Ta₂WRe (Fm-3m, #225) by DFT-r2SCAN → B_0 280 GPa
alpha-magnesium orthosilicate by r²SCAN+U → B_0 132 GPa; vs measured: bulk modulus = 125 GPa (forsterite, polycrystal, 298 K, adiabatic, ultrasonic interferometry)
Ti3NiZn2 (P4mm) by r²SCAN+rVV10 → B_0 141 GPa
ZnWN₂ (P6₃mc, #186) by r²SCAN+rVV10 → B_0 275 GPa
RbInSb (C2/m, #12) by r²SCAN+rVV10 → B_0 24 GPa
Cu₈Ge₃ (C2/m, #12) by DFT-r2SCAN → B_0 136 GPa
La₅Bi₃ (P6₃/mcm, #193) by r²SCAN+rVV10 → B_0 55 GPa
BaHgPb (C2/m) by r²SCAN+rVV10 → B_0 37 GPa
L10 iron platinum (P4/mmm, #123) by DFT-r2SCAN → B_0 218 GPa; vs measured: FePt (L1_0 tetragonal, P4/mmm): bulk modulus = 231 GPa (300 K, high-pressure synchrotron powder XRD)
Ti₅TaC₅ (Cm, #8) by DFT-r2SCAN → B_0 224 GPa
AuSb (Fm-3m, #225) by r²SCAN+rVV10 → B_0 100 GPa
Ti₃PdZn₂ (P4mm, #99) by DFT-PBEsol → B_0 139 GPa
Cu6TiMoSe8 (P-42m) by DFT-r2SCAN → B_0 39 GPa
phosphorus (C2/m, #12) by r²SCAN+rVV10 → B_0 9 GPa; vs measured: P (black, Cmce): bulk modulus = 30.4 GPa (298 K, isothermal)
Pb₂BrClF₂ (P4/nmm, #129) by r²SCAN+rVV10 → B_0 52 GPa
VFe₂B₄ (Immm, #71) by DFT-PBEsol → B_0 310 GPa